With PBEsol, we obtain for Sr2ZrTiO6 (I4/m) (remark: doubtful) a lattice constant c of 8.085 Å and a mean distance from the Zr site to its 6 nearest neighbours of 2.078 Å.
Calculations on SnGeO₄ (Cmmm) ((001) biaxial strain, ε∥ = +1.5%, ε⊥ = 0) with HSE06@PBE yield a computed smallest direct gap of 2.436 eV.
Calculations on Li₂Cr₂CS (P4mm) with PBEsol yield a density of 3.831 g/cm³, a mean distance to the nearest neighbour of 2.163 Å, a lattice constant a of 3.510 Å, a lattice constant c of 5.698 Å and a mean distance from the Cr site to its 4 nearest neighbours of 2.129 Å.
Calculations on SiO₂ (Ima2) (ε_biax = -3.6% in the (001) plane) with PBEsol yield a volume of 16.9 Å³/atom. In experiments on unstrained SiO2 (P3121), the volume is 12.62 Å³/atom (diffraction).
With LDA, we obtain for AgBC (P6₃/mmc) a density of states within about 0.2 eV of the Fermi level of 0.146 states/eV per atom.
Calculations on Pb₂ZrSnO₆ (P4/mmm) (same cell size and shape as Pb₂TiSnO₆) with PBEsol yield a mean distance to the nearest neighbour of 2.153 Å and a mean distance from the Zr site to its 6 nearest neighbours of 2.007 Å.
With LDA, we obtain for MnFeNi₆ (P4/mmm) (ε_biax = -1.6% in the (001) plane) a strain normal to the (001) plane of 1.801 %.
With SevenNet-l3i5 (machine-learned potential), we obtain for Al₃P₂As (P3m1) a shear modulus (Hill average) of 37.90 GPa, a Young's modulus (Hill average) of 98.28 GPa, an elastic constant C11 of 142.6 GPa, an elastic constant C12 of 57.42 GPa, an elastic constant C13 of 44.67 GPa and an elastic constant C33 of 146.9 GPa.
With SevenNet-0+D3(BJ) (machine-learned potential), we obtain for Cu₂InGaO₄ (Pmma) ([001] axis strained uniaxially by +4.5%) an energy relative to the unstrained cell of 10.93 meV/atom and a uniaxial stress, positive in tension of 6.207 GPa.
With rev-vdW-DF2, we obtain for Sn₄SSe₂Te (Pm) an energy of formation of -0.44 eV/atom.
With rev-vdW-DF2, we obtain for Ge₂SbGaTe₅ (P3m1) a volume of 28.3 Å³/atom.
Calculations on HfWTi2O8 (Cmmm) with PBEsol (remark: doubtful) yield a bulk modulus of 227 GPa.
Calculations on PbTiO₃ (Amm2) with PBE0 yield a computed band gap of 3.85 eV.
With PBE, we obtain for Sn₃N₄ (I4̄3d) a mean electron mass of 0.12 m_e.
Calculations on MgZn4S4Se (R3m) (+1.5% uniaxial strain along [1-100]) with AM05 yield a computed smallest direct gap of 1.688 eV.
Calculations on TaNb₃P₄ (P1) (ordered, space group P1, 38% unlike pairs) with MACE-MPA-0 (machine-learned potential) yield an energy relative to the Cm order of 0.100 meV/atom.
Calculations on PtPdSi₂ (Pmn2₁) (at 3 GPa) with MACE-MPA-0 (machine-learned potential) yield a volume of 14.7 Å³/atom.
With PBE+D3(BJ), we obtain for SnMgO₂ (P4mm) (remark: doubtful) a hole mass (harmonic mean over directions) of 1.685 m_e.
With RPBE, we obtain for B1 InN (ε_biax = +1.5% in the (001) plane) (remark: doubtful) a density of states within about 0.2 eV of the Fermi level of 0.024 states/eV per atom.
Calculations on GaSbP2 (P-4m2) with MACE-MPA-0 (machine-learned potential) (remark: without LO-TO splitting) yield a top optical phonon of 262 cm-1.
Calculations on Fe₂PtNi (Pmmm) with PBEsol yield a density of states within about 0.2 eV of the Fermi level of 0.631 states/eV per atom, a mean Fermi velocity of 4.089 10⁵ m/s, a spin polarisation near the Fermi level of -41.43 % and a largest spin moment on one atom of 2.688 μB.
With PBE, we obtain for CrNbF₆ (I4/mmm) a largest spin moment on one atom of 3.628 μB.
Calculations on CaNb₂O₆ (P4₂/mnm) with PW91 yield a mean electron mass of 1.26 m_e.
Calculations on MoSi₂C₃ (P3m1) with PET-OMat-S (machine-learned potential) yield a bulk modulus of 205 GPa.